DFT results

1. beta-cristobalite SiO2 (I-42d): PBEsol cell volume per atom 15.3 A^3/atom [experiment: SiO2 (P3221): volume 12.54 Å³/atom (diffraction)]
2. Ga2 In1 N6 Sc3 (#156): PET-OMAD-S (machine-learned potential) cell volume per atom 10.8 A^3/atom
3. Ge1 Ni3 (#139): SG4 cell volume per atom 11.0 A^3/atom
4. H2 I4 Na1 Rb1 (#23): PBEsol cell volume per atom 34.4 A^3/atom
5. S1 Sb2 Se2 (#58): r²SCAN cell volume per atom 27.7 A^3/atom
6. HfZrCN (Pmn21): PET-MAD-S 1.6 (machine-learned potential) cell volume per atom 12.9 A^3/atom
7. FrPdH (Cmcm): PET-MAD-S 1.6 (machine-learned potential) cell volume per atom 28.0 A^3/atom
8. Ga3 Ge1 Se2 (#71): r²SCAN cell volume per atom 19.9 A^3/atom
9. Hf4 Mo1 (#87): HSE12s cell volume per atom 21.4 A^3/atom
10. VPd (P4/mmm): HSE06 cell volume per atom 13.7 A^3/atom
11. Mg1 O2 Zn1 (#59): r²SCAN+D3(BJ)-ATM cell volume per atom 9.4 A^3/atom
12. Cu2 Ga1 Zr1 (#225), under uniaxial strain of -2.25% in the [111] direction: r²SCAN cell volume per atom 14.6 A^3/atom
13. Cd2 Pb1 S3 (#186): HSE06 cell volume per atom 28.5 A^3/atom
14. BaWS4 (I41/a): PBEsol cell volume per atom 27.5 A^3/atom
15. Pt2Cl5F3 (Cm): PBEsol cell volume per atom 19.0 A^3/atom
16. Hf1 Pt3 S8 (#164), ε_biax = +1.5% in the (0001) plane: MACE-MPA-0+D3(BJ) (machine-learned potential) cell volume per atom 19.2 A^3/atom
17. MgCd2S2Se (Imm2), at 2 GPa: PET-MAD-S 1.6+D3(BJ) (machine-learned potential) cell volume per atom 24.3 A^3/atom
18. TiPtCu4 (F-43m): HSE06 cell volume per atom 12.8 A^3/atom
19. LaSc2Ga3 (P4/mmm), +1.6% biaxial strain in the (001) plane: r²SCAN+D3(BJ)-ATM cell volume per atom 21.2 A^3/atom
20. Ni3 Sn1 (#194), ε_biax = -0.8% in the (0001) plane: r²SCAN cell volume per atom 12.4 A^3/atom [experiment: unstrained Ni3 Sn1 (P63/mmc): volume 12.89 Å³/atom (diffraction)]
21. B1 BaO: PET-OMat-S (machine-learned potential) cell volume per atom 22.1 A^3/atom
22. zinc-blende AlP (F-43m), +1.2% uniaxial strain along [111]: GFN1-xTB (tight binding) cell volume per atom 21.7 A^3/atom
23. post-perovskite MgGeO₃, under uniaxial strain of +2.25% in the [010] direction: r²SCAN+D3(BJ)-ATM cell volume per atom 9.2 A^3/atom [experiment: unstrained MgGeO3 (C2/c): volume 10.88 Å³/atom (293 K, diffraction)]
24. Pd1 Si2 Y1 (#166): MACE-MPA-0 (machine-learned potential) cell volume per atom 18.1 A^3/atom